Experiment gives Cs2CoSiO4 (Cmc21) a volume of 18.46 Å³/atom (diffraction). According to GGA-PBE, orthorhombic Cs2CoSiO4 (space group Cmc2_1) has an atomic volume of 19 Å3/atom.
According to r²SCAN, hexagonal TiCuGe (space group P6_3mc) has a magnetization M of 0.0 Bohr magnetons per atom.
At the GGA-PBE level, orthorhombic rubidium aluminate (space group Cmce) shows a calculated smallest direct band-gap energy Eg,dir of 3.65 eV.
According to r²SCAN, TaAsO4 (space group Cc) has an atomic volume of 13 Å3/atom.
According to PBE+U linear response, tetragonal TaVO4 (space group I4_1md) (transition: Curie) has a Curie-Weiss temperature from linear response of 122 K, a magnon band width W_mag (linear-response method) of 69 meV and a Dsw (linear response) of 22 meV Å².
According to HSE, hexagonal LaZn3N3 (space group P6_3/m) has a calculated band gap Eg of 1.7 eV.
According to r²SCAN, hexagonal Tc2Be3B (space group P6_3/mmc) has a density of 7.03 g/cm³, a ΔE vs. competing phases of 129 meV atom⁻¹, a cohesive energy of the solid of 5.35 eV atom⁻¹ and a total DOS at the Fermi energy of 0.35 per eV per atom.
According to HSE, monoclinic K2ZrS3 (space group P2_1/m) has a calculated smallest direct band-gap energy Eg,dir of 2.36 eV.